We ran rev-vdW-DF2 on Ni3GeO4 [Cm] and found that its volume per atom is 10 Å³ per atom.
We ran PET-OMAD-S (machine-learned potential) on Li2CaI4 [P-42m] and found that its G_Hill is 2.60 GPa, its VRH Young's modulus is 7.15 GPa, its C11 is 11.86 GPa, its C12 is 8.91 GPa, its C13 is 8.31 GPa and its C33 is 12.39 GPa.
When NiCoAl [F-43m] (-1.5% biaxial strain in the (001) plane) is calculated with PET-OMat-S (machine-learned potential), the strain-induced change in total energy is 2.658 meV per atom and the mean in-plane stress σ_∥ (positive = tensile) is -2.012 GPa.
When Ag8S [Immm] is calculated with TPSS, the average DOS within approximately ±0.2 eV of the Fermi level is 0.179 states/eV per atom.
When Al3GaO6 [Cm] (ε_biax = +4.5% in the (010) plane, all other strains zero) is calculated with DFT (r2SCAN) (remark: without LO-TO splitting), the highest optical phonon frequency at Γ is 744 1/cm.
When V2SeS [P-6m2] is calculated with PET-MAD-S 1.6 (machine-learned potential) (remark: without LO-TO splitting), the highest optical phonon frequency at Γ is 348 1/cm.
When Cd5S4Se [R3m] is calculated with DFT (PBE), the volume per atom is 27 Å³ per atom.
We ran DFT (PBEsol) on Ge3N4 [P31c] (at 4 GPa) and found that its volume per atom is 12 Å³ per atom.
We ran PET-OMat-S (machine-learned potential) on CdHg3Te4 [P-4m2] (shear strain of +3% between the [100] and [001] directions) and found that its lowest q = 0 optical phonon frequency ν_opt (minus sign if imaginary) is 22.98 1/cm.
We ran SevenNet-0 (machine-learned potential) on Hf3Co4Ni2Si6 [F222] (remark: without LO-TO splitting) and found that its highest optical phonon frequency at Γ is 485 1/cm.
We ran DFT (PBE) on ZrMoC2 [R-3m] (at 9 GPa) and found that its average DOS within approximately ±0.2 eV of the Fermi level is 0.318 states/eV per atom and its mean magnitude of the group velocity on the Fermi surface is 5.029 10⁵ m/s.
When Ge3Si [R3m] is calculated with DFT (r2SCAN), the volume per atom is 22 Å³ per atom.
When NbSiC2 [P6_3mc] is calculated with PET-OMat-S (machine-learned potential), the G_Hill is 77.31 GPa, the VRH Young's modulus is 203.4 GPa, the C11 is 328.0 GPa, the C12 is 129.4 GPa, the C13 is 83.41 GPa and the C33 is 409.8 GPa.
We ran DFT (PBE) on Ru5Pt3Ag2 [Cmmm] and found that its net magnetization is 0.1 μ_B/atom.
When AgCu [P4/mmm] is calculated with EAM (force field), the volume per atom is 15 Å³ per atom.
We ran LAK on KNi2PBr [I4mm] (at 2 GPa) and found that its volume per atom is 20 Å³ per atom.
We ran GFN1-xTB (tight binding) on HfSi2N4 [R3m] and found that its volume per atom is 10 Å³ per atom.
In experiments on LiGaS2 (orthorhombic Pna21), the band gap is 4.15 eV (single crystal, optical absorption). When LiGaS2 [P3m1] is calculated with DFT (PBE), the calculated lowest direct band-gap energy E_dir is 0.649 eV.
We ran HSEsol on Pb2ZrHfO6 [P4mm] (at the lattice parameters of Pb2ZrTiO6) and found that its calculated electronic band gap is 3.2 eV.
We ran DFT (r2SCAN) on HfMoN2 [P-6m2] (at 15 GPa) and found that its average DOS within approximately ±0.2 eV of the Fermi level is 0.252 states/eV per atom and its mean magnitude of the group velocity on the Fermi surface is 2.463 10⁵ m/s.
We ran PET-OMat-S (machine-learned potential) on Cr2VWMn4 [R-3m] and found that its G_Hill is 101.5 GPa, its VRH Young's modulus is 263.8 GPa, its C11 is 353.4 GPa, its C12 is 154.5 GPa, its C13 is 150.4 GPa and its C33 is 356.8 GPa.
We ran hybrid DFT (HSE06) on KLaSn2O6 [P4/mmm] (+2.4% (001) biaxial strain) and found that its calculated lowest direct band-gap energy E_dir is 3.337 eV.
When Ta2ZrN3 [P-62m] (at the lattice parameters of Ta2NbN3) is calculated with DFT (PBE), the average DOS within approximately ±0.2 eV of the Fermi level is 0.249 states/eV per atom.
We ran DFT (PBE) on InScO3 [R-3c] and found that its volume per atom is 13 Å³ per atom.